compound & symmetry & system & experimental value & functional & remark & calculated largest gap near E$_F$ [eV] & calculated energy of the lowest unoccupied state relative to the highest occupied state [eV] \\
\hline
Si & R$\bar{3}$m & substitutional C, doped at 1 in 32, biaxially strained by +1% in the (111) plane & undoped Si (diamond cubic, Fd-3m): band gap = 1.12 eV (300 K, absorptance spectroscopy with Tauc analysis) & GGA-PBE & - & 0.520 & 0.520 \\
HfTiO$_4$ (hafnium titanium oxide) & Pc & neutral O vacancy (site 1 of 4), supercell of 24 atoms & HfTiO4 (orthorhombic, Pbcn): optical gap = 3.42 eV (nanostructure, nanocrystalline sputtered film, allowed indirect transition, optical transmission) & HSE & - & 2.890 & 1.601 \\
wurtzite AlAs & P6$_3$mc & - & AlAs (F-43m): band gap = 2.16 eV (298 K) & RPBE & - & 1.859 & 1.859 \\
cubic SrF2 & Fm-3m & - & - & HSE06@PBE & - & 9.032 & 9.032 \\
Sn$_2$S$_3$Se & - & neutral Se on the S site (site 1 of 3) in a sheet, supercell of 36 atoms & - & HSE03 & - & 1.533 & 1.533 \\
phenacite-type Ge$_3$N$_4$ & - & neutral N vacancy (site 2 of 2), supercell of 28 atoms & - & PBE0 & - & 2.346 & 0.000 \\
HfSiO4 & Cmmm & - & HfSiO4 (amorphous): band gap = 6.0 eV & HSE06@PBE & - & 3.702 & 3.702 \\
HfZrSi$_2$O$_8$ & I$\bar{4}$m2 & neutral O vacancy (site 2 of 2), supercell of 36 atoms & - & LDA & - & 2.899 & 2.899 \\
Cs$_2$Mg$_2$Br$_3$I$_3$ & Pm & Te dopant on an I site (site 1 of 3), 16.7% Te substitution & - & HSE & - & 3.254 & 0.000 \\
SiC & R3m & neutral Si vacancy, 54-atom simulation cell, -1% equibiaxial strain parallel to (111) & undoped SiC (α, P63mc): band gap = 3.02 eV (indirect) & GGA-PBEsol & doubtful: the moment doesn't fit the electron count, so bands are partly filled on this k-mesh & 0.258 & 0.000 \\
Ga$_2$Al$_5$P$_2$As$_5$ & Cm & neutral As on the P site (site 1 of 2), supercell of 42 atoms & - & GGA-PBE & - & 1.133 & 1.133 \\
rutile GeO$_2$ & P4$_2$/mnm & F dopant on an O site, 1 out of 16 & undoped GeO2 (rutile, P42/mnm): band gap = 4.68 eV & GGA-PBEsol & - & 0.881 & 0.000 \\
CdCl2-type CdBr$_2$ & - & - & band gap = 4.5 eV & HSE & - & 4.003 & 4.003 \\
HfSi$_4$C$_5$ & I$\bar{4}$ & - & - & LDA & - & 1.786 & 1.786 \\
ZrO$_2$ (zirconium oxide) & Ccce & biaxially strained by +2% in the (110) plane & unstrained ZrO2 (phase not stated): band gap = 5.6 eV (nominal reported gap) & r²SCAN & - & 4.542 & 4.542 \\
MgCdTe$_2$ (magnesium cadmium telluride) & R3m & neutral Te on the Mg site, supercell of 28 atoms & - & HSE06@PBE & - & 1.595 & 1.595 \\